Simulation summary

KVRe2O8 [P-3m1] by DFT (r2SCAN) → largest spin moment on one atom 2.310 μB
CsGaMnO4 [Imm2] by PBE+U → largest spin moment on one atom 3.140 μB
NaCl-type NdS, under uniaxial strain of +2.4% in the [001] direction by hybrid DFT (HSE06) → largest spin moment on one atom 3.047 μB
CsFeW2O8 [P-3c1] by DFT (r2SCAN) → largest spin moment on one atom 4.200 μB
CdMnS2 [Cm], under uniaxial strain of +2.4% in the [100] direction by DFT (PBE) → largest spin moment on one atom 4.199 μB, energy relative to the unstrained cell 2.001 meV/atom, uniaxial stress, positive in tension 1.202 GPa
TiBiFe2O6 [R3], +3.38% [11-20]/[0001] shear strain by DFT (r2SCAN) (remark: not the ground state) → largest spin moment on one atom 3.956 μB
K4CuMnF8 [P4/mmm] by PBE+U → largest spin moment on one atom 4.650 μB
MnZnSb2O7 [C2], under uniaxial strain of -1.6% in the [010] direction by DFT (PBE) → largest spin moment on one atom 4.417 μB, energy relative to the unstrained cell 0.516 meV/atom, uniaxial stress, positive in tension -0.540 GPa
Ruddlesden–Popper Sr3Co2O5Cl2, under uniaxial strain of -0.75% in the [110] direction by DFT (r2SCAN) (remark: doubtful) → largest spin moment on one atom 2.688 μB
H2NiO2 [P-3m1], +0.75% biaxial strain in the (0001) plane by vdW-DF-C09 → largest spin moment on one atom 1.582 μB, energy relative to the unstrained cell 0.623 meV/atom, mean in-plane stress, positive in tension 1.901 GPa [measured: unstrained H2NiO2 (beta, brucite type, P-3m1): ordered moment = 2 μB (powder, for Ni, neutron diffraction)]
Li2CoCl4 [Cmmm] by DFT (PBEsol) → largest spin moment on one atom 2.445 μB [measured: ordered moment = 2.1 μB (for Co, 1.5 K, zero-field neutron powder diffraction)]
K2MnS2 [Ibam], fixed Rb2MnS2 cell by DFT (PBE) → largest spin moment on one atom 4.100 μB [measured: unstrained K2MnS2 (orthorhombic K2MnS2 type, Ibam): ordered moment = 2.279 μB (single crystal, for Mn, 4 K, single-crystal neutron diffraction)]